First-principles data

- Al2O3 (Cmc21): rigid-ion Morse (force field) average volume per atom 11.9 Å³ per atom; vs experiment: Al2O3 (R-3c): volume 8.50 Å³/atom (diffraction)
- Ga4Al3N4As3 (Cm): PBE+D4 average volume per atom 15.2 Å³ per atom
- La3Sc3In2C2 (P-4m2): GGA-PBEsol average volume per atom 22.7 Å³ per atom
- SmVP4 (Pbam): GGA-PBE average volume per atom 17.7 Å³ per atom
- Ge7Si (P3m1), -2.25% strain applied along the [11-20] axis: r²SCAN average volume per atom 22.2 Å³ per atom
- InGaO3 (R32), -1% biaxial strain in the (0001) plane: PET-OMat-S (machine-learned potential) average volume per atom 11.5 Å³ per atom; vs experiment: unstrained InGaO3 (P63/mmc): volume 11.42 Å³/atom (diffraction)
- macedonite (PbTiO3): GGA-PBE (remark: doubtful: it relaxed to a cell whose proportions differ from the given one's by over 8%) average volume per atom 14.1 Å³ per atom; vs experiment: volume 12.66 Å³/atom (90 K, diffraction)
- WMoS4 (Pm): optB88-vdW average volume per atom 18.4 Å³ per atom
- Co4Ni3Cu (Pmmm), P = 4 GPa: SevenNet-l3i5 (machine-learned potential) average volume per atom 10.8 Å³ per atom
- TaTiCN (P4/mmm): TPSS average volume per atom 10.4 Å³ per atom
- alpha-Sr3P2O8 (R-3m), under biaxial strain of +1.6% in the (0001) plane: LDA average volume per atom 12.5 Å³ per atom; vs experiment: unstrained Sr3P2O8 (R-3m): volume 12.76 Å³/atom (300 K, diffraction)
- HfTiZr2O8 (I-42m), under biaxial strain of +1.5% in the (001) plane: PBEsol+U average volume per atom 11.1 Å³ per atom
- Sn (Pm-3m), P = 0.5 GPa: GGA-PBE average volume per atom 29.2 Å³ per atom; vs experiment: Sn (I41/amd) at ambient pressure: volume 27.05 Å³/atom (diffraction)
- wurtzite CuCl (P63mc): r²SCAN average volume per atom 19.2 Å³ per atom; vs experiment: volume 21.25 Å³/atom (diffraction)
- MoGeSi (I4mm): GGA-PBE average volume per atom 14.5 Å³ per atom
- rutile ZnF2: revPBE+D3(BJ) average volume per atom 12.1 Å³ per atom; vs experiment: volume 11.56 Å³/atom (diffraction)
- RbCdF3 (Pm-3m), -2.25% biaxial strain in the (110) plane: WC average volume per atom 16.8 Å³ per atom
- Li2Ba3V4O13 (I4/mmm): PBE+U average volume per atom 11.7 Å³ per atom
- hcp In: RPBE average volume per atom 29.1 Å³ per atom; vs experiment: In (I4/mmm): volume 25.49 Å³/atom (diffraction)
- Ti6GaBSb (P-6), P = 8 GPa: SevenNet-0 (machine-learned potential) average volume per atom 15.2 Å³ per atom
- cubic VN: GFN1-xTB (tight binding) average volume per atom 8.3 Å³ per atom; vs experiment: volume 8.79 Å³/atom (diffraction)
- Pb2Hg3S5 (I-4m2): PET-OMat-S (machine-learned potential) average volume per atom 30.4 Å³ per atom
- SiC (R-3m): GFN1-xTB (tight binding) average volume per atom 12.2 Å³ per atom; vs experiment: SiC (R3m): volume 10.33 Å³/atom (diffraction)
- LiPO3 (R3m): rVV10 average volume per atom 14.9 Å³ per atom; vs experiment: LiPO3 (P21/c): volume 11.91 Å³/atom (diffraction)